Computed values

* cubic Co₃O₄ (Fd3̄m): optB88-vdW atomic volume 9.4 Å³ per atom [measured: volume 9.37 Å³/atom (diffraction)]
* orthorhombic Li₂GeO₃ (Cmc2₁): revPBE+D3 atomic volume 10.5 Å³ per atom [measured: volume 10.66 Å³/atom (diffraction)]
* monoclinic Mn₂Al₃Si₃O₁₄H₃ (P2₁/m): rev-vdW-DF2 atomic volume 9.2 Å³ per atom [measured: volume 9.33 Å³/atom (diffraction)]
* Na2ZnSn2S6 (Fdd2): optB86b-vdW atomic volume 25.3 Å³ per atom [measured: volume 25.28 Å³/atom (293 K, diffraction)]
* tetragonal Sn₂ZnK₂Se₆ (P4/ncc): MS2 atomic volume 30.6 Å³ per atom [measured: volume 29.55 Å³/atom (293 K, diffraction)]
* pyrite-type MnTe₂ (Pa3̄): PBE+D3 (remark: D3 may have made this false) atomic volume 22.3 Å³ per atom [measured: volume 27.89 Å³/atom (diffraction)]
* orthorhombic InBiBa₂Se₅ (Cmc2₁): B3LYP atomic volume 32.9 Å³ per atom [measured: volume 30.29 Å³/atom (293 K, diffraction)]
* orthorhombic In₂MgS₄ (Imma): vdW-DF-cx atomic volume 22.1 Å³ per atom [measured: In2MgS4 (Fd-3m): volume 21.80 Å³/atom (diffraction)]